Be₂Zn₃Se₅ (R3m, rhombohedral); rSCAN; calculated lowest direct band-gap energy E_dir 2.487 eV
monoclinic H₂CdO₂, under biaxial strain of +3% in the (001) plane; HSE06; calculated lowest direct band-gap energy E_dir 3.522 eV
CuAu-ordered GaAlN2 (P-4m2), +3.38% shear strain between [100] and [001]; WC; calculated lowest direct band-gap energy E_dir 2.798 eV
cubic perovskite CsYbCl₃, +2.4% uniaxial deformation along [110]; HSE06; calculated lowest direct band-gap energy E_dir 3.123 eV
BaTa₂O₆ (P3̄1m, trigonal), under biaxial strain of +1.5% in the (112̄0) plane; HISS; calculated lowest direct band-gap energy E_dir 6.947 eV; vs lab value: unstrained BaTa2O6 (tetragonal, P4/mbm): band gap = 3.8 eV
SiSn3O8 (C2/m); r2SCAN; calculated lowest direct band-gap energy E_dir 2.115 eV
PbCdSe₂ (R3̄m, rhombohedral), +2% uniaxial deformation along [0001]; r²SCANh; calculated lowest direct band-gap energy E_dir 1.598 eV
SrLa₂O₄ (C2/m, monoclinic); HSE06+D3(BJ); calculated lowest direct band-gap energy E_dir 3.927 eV
Ba₂InO₃Br (P4/nmm, tetragonal), under biaxial strain of +2% in the (001) plane, other dimensions fixed; SOGGA11-X; calculated lowest direct band-gap energy E_dir 5.437 eV
Al₇P₂As₂Sb₃ (I4̄m2, tetragonal); SCAN+rVV10; calculated lowest direct band-gap energy E_dir 1.094 eV
Cs5AuI4 (I4/mmm); PBEsol+D3; calculated lowest direct band-gap energy E_dir 2.880 eV
MgZn₂S₃ (P3m1, trigonal); M06-HF; calculated lowest direct band-gap energy E_dir 8.494 eV
LiNbO3-type ZnSnO3 (R3c), +3% uniaxial strain along [1-100]; r2SCAN; calculated lowest direct band-gap energy E_dir 1.869 eV; vs lab value: unstrained ZnSnO3 (R3c): band gap = 3.4 eV
AgPbBr₃ (Pm, monoclinic), under biaxial strain of +2.4% in the (001) plane; r²SCAN+rVV10; calculated lowest direct band-gap energy E_dir 2.628 eV
In₂AlN₃ (I4̄m2, tetragonal); r2SCAN; calculated lowest direct band-gap energy E_dir 0.866 eV
BiNbO₄ (C2/c, monoclinic), under biaxial strain of +2% in the (001) plane; vdW-DF-cx; calculated lowest direct band-gap energy E_dir 2.861 eV; vs lab value: unstrained BiNbO4 (P-1): band gap = 3.36 eV (powder, diffuse reflectance)
Ag₂LaYSe₄ (P2/m, monoclinic); HSE06; calculated lowest direct band-gap energy E_dir 2.804 eV
Be₂CdSSe₂ (Cmc2₁, orthorhombic); PBE0; calculated lowest direct band-gap energy E_dir 4.280 eV; isotropic shear modulus μ (Hill approximation) 39.61 GPa; VRH-averaged elastic modulus E 100.7 GPa; Voigt-Reuss-Hill Poisson ratio ν_VRH 0.271; aggregate compressional wave velocity VP 5.235 km/s; polycrystalline shear wave velocity 2.933 km/s
ScHfTaO₆ (P4₂nm, tetragonal); evGW0@r²SCAN; calculated lowest direct band-gap energy E_dir 5.600 eV
K₂AlInO₄ (P2/m, monoclinic), in the unit cell of K₂ScInO₄; HSE06; calculated lowest direct band-gap energy E_dir 3.955 eV
BeO (P4₂/mnm, tetragonal); DD-RSH-CAM; calculated lowest direct band-gap energy E_dir 11.36 eV; vs lab value: BeO (P63mc): band gap = 10.6 eV
RbTlPb₂Cl₆ (R3, rhombohedral); r²SCANh; calculated lowest direct band-gap energy E_dir 3.963 eV
HfTi2GeO8 (Pmmm); HSE06; calculated lowest direct band-gap energy E_dir 2.943 eV
In4P3As (P-43m), on the lattice of In4P3Sb; r²SCANh; calculated lowest direct band-gap energy E_dir 0.908 eV
alpha-SnS (Pnma, orthorhombic), under biaxial strain of +3% in the (001) plane; QSGW; calculated lowest direct band-gap energy E_dir 1.966 eV; vs lab value: unstrained SnS (orthorhombic, Pnma): smallest direct gap = 1.3 eV (bulk)
Mg2NF (I41/amd), at 20 GPa; PBEsol; calculated lowest direct band-gap energy E_dir 2.789 eV
KNbO₃ (R3̄, rhombohedral); HSE06; calculated lowest direct band-gap energy E_dir 5.593 eV
NaLi₃Se₂ (P4̄m2, tetragonal); HSE06; calculated lowest direct band-gap energy E_dir 3.925 eV; harmonic average of the effective mass of holes over crystal directions 0.676 m₀
IrSiS (P2₁/c, monoclinic); HSE06; calculated lowest direct band-gap energy E_dir 2.034 eV
zinc-blende MgSe (F-43m), +2.4% shear strain between [001] and [110]; HSE06; calculated lowest direct band-gap energy E_dir 3.566 eV; vs lab value: unstrained MgSe (zinc blende, F-43m): band gap = 4.05 eV (300 K)
Al₅P₃As₂ (C2, monoclinic), in the unit cell of Ga₅P₃As₂; HSE06; calculated lowest direct band-gap energy E_dir 2.591 eV
Ba₆HfO₈ (Fm3̄m, cubic), under 2 GPa; PBEsol; calculated lowest direct band-gap energy E_dir 2.601 eV